DFT results

Crystal, Space group, System, Method, Volume [Å³/atom], measured
MoAs2, "C2/m, No. 12", at p = 20 GPa, r2SCAN, 15.3, MoAs2 (C2) at ambient pressure: volume 16.77 Å³/atom (diffraction)